zincblende SiC by r2SCAN+rVV10 -> cell length a 4.352 Å [experiment: a = 4.348 Å (β (sphalerite), 298 K)]
NaCl-type CaTe by r2SCANh -> ΔE_f -1.97 eV/atom [experiment: formation enthalpy -263.6 kJ/mol, or -1.366 eV/atom (B1, 298.15 K)]
BiCdO2Cl in P2_1/m by HSE -> calculated VBM–CBM gap 3.98 eV
blythite (Mn5Si3O12) by r2SCANh (remark: in the listed cell's axes, as a mean over any domains of the calculated C2/c structure) -> second-order elastic constant C11 242 GPa, second-order elastic constant C12 117 GPa, second-order elastic constant C13 117 GPa, second-order elastic constant C33 242 GPa, second-order elastic constant C44 58.9 GPa, second-order elastic constant C66 58.9 GPa
CsSnI3 in Pnma, on the r2SCAN+rVV10 structure by HSE (remark: it relaxed far from the starting structure) -> calculated E_g^dir 1.06 eV
V2CAs in P6_3/mmc by AM05 -> total magnetic moment per atom 0.00 μB/atom
RhSi in P21/c by MACE-MPA-0 (a learned potential that was trained on PBE), at its own relaxed structure and not DFT's -> ΔE_f -0.81 eV/atom [experiment: RhSi (P213): formation enthalpy -122.17 kJ/mol]
CsSmCdSe3 in Cmcm by GGA-PBEsol -> mean atomic volume 31.4 Å³ per atom [experiment: volume 31.66 Å³/atom (153 K, diffraction)]
TlInP2Se6 in P-1 by LAK -> cell length a 6.635 Å, b 7.918 Å, length of lattice vector c 12.440 Å, α 100.79 degrees, ∠(a, c) 93.77 degrees, γ 112.58 degrees
C15 HfV2 in Fd-3m by vdW-DF2 -> total magnetic moment per atom 0.00 μB/atom
K3Ta2AsSe11 in Cc, on the r2SCAN+rVV10 structure by HSE -> calculated E_g^dir 2.02 eV
C15 LaPt2 in Fd-3m by rev-vdW-DF2 -> cell length a 7.811 Å [experiment: a = 7.781 Å (diffraction)]
OsSe2 in Pa-3 by PBE+D3 -> mean atomic volume 17.6 Å³ per atom [experiment: volume 17.52 Å³/atom (diffraction)]
Ca4LaO(BO3)3 in Cm by LAK -> cell length a 8.191 Å, b 16.134 Å, length of lattice vector c 3.638 Å, ∠(a, c) 101.29 degrees [experiment: a = 8.166, b = 16.076, c = 3.631 Å (295 K, powder XRD, on the paper's own axes)]
K2Sn2S5 in C2/c, on the r2SCAN+rVV10 structure by DD-r2SCANH with spin-orbit coupling -> calculated VBM–CBM gap 2.99 eV [experiment: band gap 2.36 eV (monoclinic)]
cubic Laves phase ScCo2 by LAK -> Sc spin moment 0.46 μB, Co spin moment 1.92 μB
Bi12TiO20 in I23, on the r2SCAN structure by PBE0 -> calculated VBM–CBM gap 4.22 eV [experiment: optical gap 2.9 eV (sillenite, approximate absorption edge)]
LiV3O8 in P21/m by optB86b-vdW -> mean atomic volume 11.2 Å³ per atom [experiment: volume 11.48 Å³/atom (diffraction)]
post-perovskite CaIrO3 by GGA-PBE -> aggregate shear modulus 71.4 GPa, isotropic Young's modulus 186 GPa, Poisson's ratio (polycrystalline average) 0.305, second-order elastic constant C11 368 GPa, second-order elastic constant C12 89.2 GPa, second-order elastic constant C13 67.2 GPa
rocksalt TmTe, 4f electrons in the valence by GGA-PBEsol -> zone-centre transverse optical phonon frequency 133 cm⁻¹ [experiment: zone-centre TO phonon 115 cm⁻¹ (IR reflectivity)]
wurtzite-stannite Cu2MgSiS4 by r2SCAN+D4 -> ΔE_f -0.86 eV/atom
orthorhombic ZnSb in Pbca by r²SCAN -> E_coh 2.07 eV/atom
c-Zr3N4 in I-43d by BEEF-vdW -> cell length a 6.804 Å [experiment: a = 6.74 Å (cubic (c-Zr3N4))]
nine-layer rhombohedral BaRuO3 by r2SCAN+D3 -> ΔE_f -2.07 eV/atom